At the r²SCAN level, Rb2ZrI6 [Fm-3m, No. 225] shows an enthalpy of formation of -1.57 eV per atom. At the MACE-MPA-0 (machine-learned potential) level, Co2PtPdCuSi [Pmm2, No. 25] ((3,3) superlattice) shows an enthalpy of formation of 0.02 eV per atom. According to N12, LaFeAl3 [Pm-3m, No. 221] has an enthalpy of formation of -0.55 eV per atom. According to OFR2, Fe2CoGe [F-43m, No. 216] (remark: doubtful: it includes the strain energy of another functional's geometry) has an enthalpy of formation of -0.16 eV per atom. At the r²SCAN+SOC level, Hf4AgHgN2 [P-6m2, No. 187] ((1,1) superlattice) shows an enthalpy of formation of -1.02 eV per atom. According to GGA-PBEsol, SrCoPdGa [Pmm2] (1 + 1 superlattice) has an enthalpy of formation of -0.34 eV per atom. At the PET-OMat-S (machine-learned potential) level, MnCoFe6Pd2Ni2 [Pm, No. 6] ((1,1) superlattice) shows an enthalpy of formation of 0.03 eV per atom. At the WC level, L12 FePt3 [Pm-3m] (remark: not the ground state; doubtful: it includes the strain energy of another functional's geometry) shows an enthalpy of formation of -0.20 eV per atom. In experiments on it, the formation enthalpy is -82.78 kJ/mol (high-temperature direct synthesis calorimetry). At the MS0 level, BiNbO4 [Cmc21] (remark: doubtful: it includes the strain energy of another functional's geometry) shows an enthalpy of formation of -2.22 eV per atom. According to SCAN, Sr2CdNBi [P4/mmm, No. 123] (remark: doubtful: it includes the strain energy of another functional's geometry) has an enthalpy of formation of -0.69 eV per atom. According to RPA@r²SCAN, In2BrCl [P4/mmm, No. 123] ((1,1) superlattice) (remark: doubtful: it includes the strain energy of another functional's geometry) has an enthalpy of formation of -0.85 eV per atom. At the GGA-PBEsol level, Cu6InSn [P-6m2, No. 187] ((1,1) superlattice) shows an enthalpy of formation of -0.02 eV per atom. According to PET-MAD-S 1.6 (machine-learned potential), LaPdAlGa [Amm2] (1 + 1 superlattice) has an enthalpy of formation of -0.83 eV per atom. According to rev-vdW-DF2, tantalum ditelluride [P-6m2, No. 187] (remark: doubtful: it includes the strain energy of another functional's geometry) has an enthalpy of formation of -0.28 eV per atom. According to HSE06, MgZrCo4 [F-43m, No. 216] (remark: doubtful: it includes the strain energy of another functional's geometry) has an enthalpy of formation of -0.12 eV per atom. According to GGA-PBEsol, B1 strontium oxide has an enthalpy of formation of -2.83 eV per atom. Experimentally, it has a formation enthalpy of -590.4 kJ/mol (298 K). At the RPA@r²SCAN level, TaZn2Tl [P4/mmm, No. 123] shows an enthalpy of formation of 0.21 eV per atom. According to LDA, IrIn2Sn2 [P4/nbm, No. 125] ((2,2) superlattice) (remark: doubtful: it includes the strain energy of another functional's geometry) has an enthalpy of formation of -0.16 eV per atom. According to GGA-PBEsol, Pd3Cd [P63/mmc, No. 194] has an enthalpy of formation of -0.24 eV per atom. According to r²SCAN, CoPdMnNi [R-3m, No. 166] ((2,2) superlattice) (remark: doubtful) has an enthalpy of formation of -0.01 eV per atom. At the GGA-PBEsol level, Mn2Cu5Ni5 [Pmm2, No. 25] ((1,1) superlattice) (remark: not the ground state) shows an enthalpy of formation of 0.07 eV per atom. At the MACE-MPA-0 (machine-learned potential) level, Ti2TaNb [P21/m, No. 11] ((2,2) superlattice) (remark: doubtful: it relaxed to a cell whose proportions differ from the given one's by over 8%) shows an enthalpy of formation of 0.05 eV per atom. According to r²SCAN, HfZrB [P2/m, No. 10] ((1,1) superlattice) has an enthalpy of formation of -0.51 eV per atom. According to WC, magnesium silicide [Fm-3m, No. 225] (remark: doubtful: it includes the strain energy of another functional's geometry) has an enthalpy of formation of -0.17 eV per atom. Measurements on it find a formation enthalpy of -67 kJ/mol. At the PBEsol+D3(BJ) level, BaSrIn2Sn2H2 [Pm, No. 6] ((1,1) superlattice) (remark: doubtful: it includes the strain energy of another functional's geometry) shows an enthalpy of formation of -0.48 eV per atom. According to r²SCAN-L, ZrTl6 [Fm-3m, No. 225] (remark: doubtful: it includes the strain energy of another functional's geometry) has an enthalpy of formation of 0.13 eV per atom. According to r²SCAN, Y2Pt4PbGe [P-6m2, No. 187] ((2,2) superlattice) has an enthalpy of formation of -0.93 eV per atom. At the PET-OMAD-S (machine-learned potential) level, Sr2Ag2Pd2ZnGe3 [P2, No. 3] ((2,2) superlattice) shows an enthalpy of formation of -0.50 eV per atom. At the r²SCAN level, Cu4Sn2BiSb [P-6m2, No. 187] ((1,1) superlattice) shows an enthalpy of formation of 0.05 eV per atom. At the r²SCAN level, InAl2NAsP [Pm, No. 6] ((1,1) superlattice) shows an enthalpy of formation of -0.53 eV per atom. At the PET-OMAD-S (machine-learned potential) level, Mo4C3 [R-3m] shows an enthalpy of formation of -0.03 eV per atom. At the PET-MAD-S 1.6+D3(BJ) (machine-learned potential) level, Cs2PtH2 [I4/mmm, No. 139] shows an enthalpy of formation of -0.37 eV per atom.